We ran PBEsol on Al$_6$PdCo$_5$ [Cmmm] (under uniaxial strain of +0.5% in the [010] direction) and found that its volume is 11.8 Å³ per atom. When ilmenite-type NbLiO$_3$ (under uniaxial strain of +1.5% in the [1-100] direction) is calculated with HSE06, the volume is 11.2 Å³ per atom. Experiment gives unstrained NbLiO3 (R-3) a volume of 11.26 Å³/atom (diffraction). When RuLaLi$_2$O$_6$ [Fm-3m] is calculated with PBEsol, the volume is 14.6 Å³ per atom. When SnGe$_{11}$ [C222] (under biaxial strain of -0.5% in the (010) plane) is calculated with PBEsol, the volume is 23.7 Å³ per atom. When ScSrBa$_2$O$_6$ [Fm-3m] (at a pressure of 8 GPa) is calculated with SevenNet-l3i5 (machine-learned potential), the volume is 16.0 Å³ per atom. When C4HN5 [P21/c] is calculated with PET-OMAD-S+D3(BJ) (machine-learned potential), the volume is 12.0 Å³ per atom. When it is measured, the volume is 12.72 Å³/atom (200 K, diffraction). We ran LDA on NpH$_3$ [P-3m1] (under biaxial strain of +3.6% in the (0001) plane) and found that its volume is 9.5 Å³ per atom. When CuRu$_9$Fe$_2$ [P4/mmm] is calculated with r²SCAN (remark: doubtful), the volume is 13.3 Å³ per atom. When stannite SnHgCu$_2$Te$_4$ (under uniaxial strain of -1.2% in the [001] direction) is calculated with SOGGA, the volume is 29.0 Å³ per atom. We ran rev-vdW-DF2 on Ni$_2$AsI [R3m] (at a pressure of 1.5 GPa) and found that its volume is 19.4 Å³ per atom. When Al$_3$GaAs$_2$P$_2$ [Pm] (under uniaxial strain of -1.5% in the [010] direction) is calculated with SevenNet-0+D3(BJ) (machine-learned potential), the volume is 21.3 Å³ per atom. We ran PBEsol on AlAg$_4$La$_5$ [P4/mmm] and found that its volume is 26.4 Å³ per atom. When BiSc$_8$SbTe$_6$ [Fmm2] (under uniaxial strain of +2% in the [010] direction) is calculated with PBEsol, the volume is 25.0 Å³ per atom. We ran PET-OMat-S (machine-learned potential) on ZnCuIrRu [F-43m] and found that its volume is 13.8 Å³ per atom. We ran r²SCAN on Ni$_2$PtPdSi$_4$ [P1] (ordered, space group P1, 33% unlike pairs) and found that its volume is 13.5 Å³ per atom. When TiReSe$_4$ [Cmmm] is calculated with LDA, the volume is 21.0 Å³ per atom.